DFT results

We ran r2SCAN+rVV10 on Ca2PbSnTe4 (P4/mmm) and found that its formation energy from the elements is -1.1 eV/atom. As measured, Fe3Si (Fm-3m) has an ordered moment of 2.4 μB (for Fe) and a saturation magnetisation of 1.24 T. We ran OFR2 on triiron silicide (Fm-3m) and found that its maximum atomic magnetic moment μ_max is 2.53 μ_B, its magnetic polarization J is 1.36 T, its unsigned degree of spin polarisation at E_F is 11 % and its energy gain of the FM state over the most stable alternative spin configuration is 43 meV per magnetic atom. We ran HSE06 on NaNb3O8 (P21/c) and found that its calculated bandgap is 4.6 eV. When the (010) silver sulfide surface (Cmcm) is calculated with r2SCAN+rVV10, the IP is 6.1 eV. We ran HSE06 on pyroxene-type BiGaO3 and found that its calculated bandgap is 3.1 eV. We ran r2SCAN on the (110) surface of Ga2GeSe (I-42d) (remark: on (110), next to Ga and Ge) and found that its r²SCAN co-adsorption energy of adjacent H2 fragments is -0.71 eV. We ran r2SCAN on Cu2MgInSe4 (I-4) and found that its ΔE for the lowest-energy site swap of two unlike atoms is -0.22 eV. We ran r2SCAN on IrCu48Sn15 (Fmm2) and found that its magnetic moment is 0.0 Bohr magnetons per atom. When interstitial N in Al2SbP (I-42d) is calculated with the study of a defect (r2SCAN, against HSE06's band edges), the mid-gap defect formation energy in the most favourable chemical-potential limit is 3.54 eV and the interstitial formation energy at mid-gap (elemental reference) is 0.82 eV. We ran r2SCAN, against HSE06's band edges on S at an interstitial site in Ba7SrTi8O24 (I4mm) and found that its donor ionization energy ΔE_D from the conduction band edge is 1.00 eV and its min(E_T − E_V, E_C − E_T) for the deepest defect level is 1.19 eV. We ran r2SCAN on the (112) HfTiAs surface (I4/mmm) and found that its E_surf is 1.8 J m⁻². When pyrochlore gadolinium stannate is calculated with r2SCAN, the volumetric mass density is 7.66 g/cm3, the E_hull (compound itself excluded from the hull) is -91 meV atom⁻¹ and the cohesive energy is 5.91 eV/atom. When Mn5Ga (Cmmm) is calculated with r2SCAN, the volumetric mass density is 6.51 g/cm3, the E_hull (compound itself excluded from the hull) is 16 meV atom⁻¹, the cohesive energy is 3.26 eV/atom and the density of states at the Fermi level is 0.51 per eV per atom. We ran r2SCAN on Tl3BSe3 (P21/m) and found that its ΔE for the lowest-energy site swap of two unlike atoms is 1.58 eV. We ran band alignment in G0W0 (on r2SCAN's bands) on the (101) α-silver antimony sulfide surface (C2/c) (remark: about 0.8 eV more on a face of like energy) and found that its G0W0 ionization potential is 5.69 eV, its electron affinity from one-shot GW is 3.66 eV and its G0W0 valence band offset (hole barrier) from InP at the most stable surface is -0.30 eV. We ran r2SCAN on Mg13In3 (Amm2) and found that its formation energy from the elements is 0.0 eV/atom. When a neutral O monovacancy in CaLaFeTiO6 (P21) is calculated with r2SCAN, the net moment change per monovacancy (ΔM_vac) is 1.03 μ_B. When In3Se2S2 (C2/m) is calculated with r2SCAN+rVV10, the bulk modulus K is 53 GPa. When Y11Al20CrO48 (F222) is calculated with r2SCAN, the volumetric mass density is 4.52 g/cm3. We ran the study of adsorption in HSE06 (starting from r2SCAN's structures) on the (001) alpha-tungsten disilicide surface and found that its E_ads(N) from HSE06 is -0.76 eV, its E_ads(O) from HSE06 is -0.29 eV and its E_ads(N) − E_ads(O) (HSE06) is -0.474 eV. We ran r2SCANh on LaGa28Al3O48 (P1) and found that its magnetic moment is 0.0 Bohr magnetons per atom. When CuBe2GaTe4 (I-4) is calculated with r2SCAN, the formation energy from the elements is -0.4 eV/atom. When the (123) Sr3Mg2In9 surface (Immm) is calculated with r2SCAN (remark: on (123), next to In and Sr), the energy barrier for H2 dissociation from the molecularly adsorbed state (r²SCAN) is 0.57 eV, the r2SCAN H2(g) dissociative chemisorption barrier is 0.458 eV, the r²SCAN co-adsorption energy of adjacent H2 fragments is -0.03 eV and the H2 dissociation TS energy (r2SCAN) is 0.46 eV. We ran learned potential, on a structure that it relaxed and DFT didn't on the (101) surface of Au7CdAl2 (P21) (slab: large) and found that its OH adsorption energy from a machine learning potential (structure relaxed with that potential, not DFT) is 0.56 eV, its OOH adsorption energy from a machine learning potential (structure relaxed with that potential, not DFT) is 4.14 eV and its ΔΔE_ads(OH − OOH) (relaxed and evaluated with the same ML potential, not DFT-relaxed) is -3.589 eV. We ran r2SCAN on La2GdO3 (P-3m1) and found that its V/N is 16 Å³ per atom. We ran r2SCAN+rVV10 on U2NiSb4 (P-4m2) and found that its V/N is 25 Å³ per atom. When DyMn2O6 (P-31m) is calculated with r2SCAN (remark: 4f moments left out), the maximum atomic magnetic moment μ_max is 2.29 μ_B, the magnetic polarization J is 0.58 T, the unsigned degree of spin polarisation at E_F is 100 % and the energy gain of the FM state over the most stable alternative spin configuration is 13 meV per magnetic atom. When BiSbTe3 (R3m) is calculated with the study of doping limits (r2SCAN+rVV10, against HSE06's band edges), the n-type doping limit below the conduction band minimum is 0.13 eV and the E_F − E_V at the p-type doping limit is -0.31 eV. We ran r2SCAN+U+rVV10 on Cu3SiO4 (Cccm) and found that its volumetric mass density is 4.75 g/cm3 and its E_hull (compound itself excluded from the hull) is 77 meV atom⁻¹. When BaMoO4 (I41/a) is measured, the volume is 16.67 Å³/atom (298 K, diffraction). We ran HSE06 on scheelite-type BaMoO4 (I41/a) and found that its V/N is 17 Å³ per atom. When Cu16NiFe7Sn8Se32 (Cm) is calculated with r2SCAN, the formation energy from the elements is -0.4 eV/atom. When V3MoO4(PO4)4 (P2) is calculated with r2SCAN+rVV10, the V/N is 11 Å³ per atom.